formula, space group, case, theory, remark, theoretical E_g [eV], measured
BiInS2, No. 166, +1.6% biaxial strain in the (0001) plane, LDA (VWN), -, 0.00, -
YIr2Si2, P4/nmm, "+2.4% uniaxial strain along [001], other dimensions held", revTPSS, -, 0.00, "unstrained YIr2Si2 (P4/nmm): band gap 0 eV (a metal, no gap)"
Pb2Mo2NO5, P4/mmm, -, HSE06, -, 0.00, -
Mn3Pd4In, I4/mmm, at 2 GPa, PBEsol+DMFT, not the ground state, 0.00, -
BiSbS4, No. 1, P1 order with 50% unlike pairs, B1WC, -, 1.67, -
Al4CuCo2Ru, No. 139, -0.75% biaxial strain in the (001) plane, PBEsol, -, 0.00, -
MoV2O8, No. 35, -1% biaxial strain in the (010) plane, GW (G0W0 from r2SCAN), -, 1.97, -
Ir2Nb, No. 227, -, LDA, -, 0.00, -